Formula & Space group & System & Functional & Remark & Result & observed \\
\hline
RuRh4Ni & #38 & - & SevenNet-l3i5 (machine-learned potential) & - & lowest optical phonon at the zone centre (negative if imaginary) 81.29 cm⁻¹ & - \\
Al6As5Sb & Pm & - & r2SCAN & - & hole mass (harmonic mean over directions) 0.285 m_e; median energy of the optical transitions 4.662 eV & - \\
HfTi3O8 & Cm & +2% biaxial strain in the (001) plane & PBEsol & - & volume 12.2 Å³ per atom & - \\
Cs2KMoF6 & Fm-3m & - & optPBE-vdW & - & volume 20.1 Å³ per atom & - \\
Zr3Rh2PdAlIn2 & #38 & (001)-plane biaxial strain: +1% & PBEsol & - & density of states within about 0.2 eV of the Fermi level 0.537 states/eV per atom; energy relative to the unstrained cell 2.351 meV/atom; mean in-plane stress, positive in tension 2.047 GPa & - \\
Sn2GeSSe5 & #156 & - & mBEEF & - & calculated smallest direct gap 0.717 eV & - \\
W2MoGe2Si4 & #42 & - & PET-OMat-S (machine-learned potential) & - & bulk modulus 193 GPa & - \\
Cs2SnCl4I2 & #139 & - & HSEsol & - & calculated band gap 2.26 eV & - \\
MgBe3Se4 & P-43m & -3% biaxial strain in the (001) plane & PBEsol & - & calculated band gap 2.34 eV & - \\
Sc3BiO7 & #63 & - & r2SCAN & - & density 5.686 g/cm³; mean distance to the nearest neighbour 2.097 Å; lattice constant a 7.207 Å; lattice constant b 10.18 Å; lattice constant c 7.259 Å; mean distance from the Sc site to its first shell of neighbours 2.258 Å & - \\
ordered LiIn0.5Al0.5STe0.5Se0.5 & #1 & - & PET-MAD-S 1.6 (machine-learned potential) & without LO-TO splitting & highest zone-center phonon frequency 448 cm⁻¹ & - \\
Pt2Al3 & #194 & external pressure of 3 GPa & LAK & - & volume 16.9 Å³ per atom & - \\
ordered In0.5Al0.5BN2 & #121 & - & PBEsol & doubtful & hole mass (harmonic mean over directions) 0.604 m_e & - \\
WCu8 & #139 & - & HSE06 & - & density of states within about 0.2 eV of the Fermi level 0.352 states/eV per atom & - \\
TaMoW6 & #65 & - & PET-OMat-S (machine-learned potential) & - & bulk modulus 276 GPa & - \\
C7H7IN2O & P-1 & - & RS-DDH & - & calculated smallest direct gap 4.112 eV & - \\
Pb7Bi3O2 & #139 & - & PBEsol & - & density 10.62 g/cm³; mean distance to the nearest neighbour 2.732 Å; lattice constant a 4.993 Å; lattice constant c 26.46 Å; mean distance from the Pb site to its first shell of neighbours 3.131 Å & - \\
Fe2ZnGa & #139 & - & HSE06 & - & net magnetic moment 0.00 μB per atom & - \\
B1 RbH & - & - & r²SCAN+rVV10 & - & calculated smallest direct gap 3.238 eV & optical gap = 4.91 eV (at an unstated temperature, by optical transmission) \\
Pt2In3 & #164 & - & r²SCAN+SOC & - & formation energy -0.56 eV per atom & - \\
Hf3PN & Cmcm & - & PBEsol & - & elastic Debye temperature 406.1 K & - \\
TcPt3O6 & Cmmm & - & HSE06 & - & lowest optical phonon at the zone centre (negative if imaginary) 142.2 cm⁻¹ & - \\
Pb4GeSe3Te2 & #166 & at the lattice parameters of Pb4SnSe3Te2 & PBE0 & - & calculated band gap 1.35 eV & - \\
Ru4AuGa5 & #123 & - & HSE06 & - & calculated band gap 0.00 eV & - \\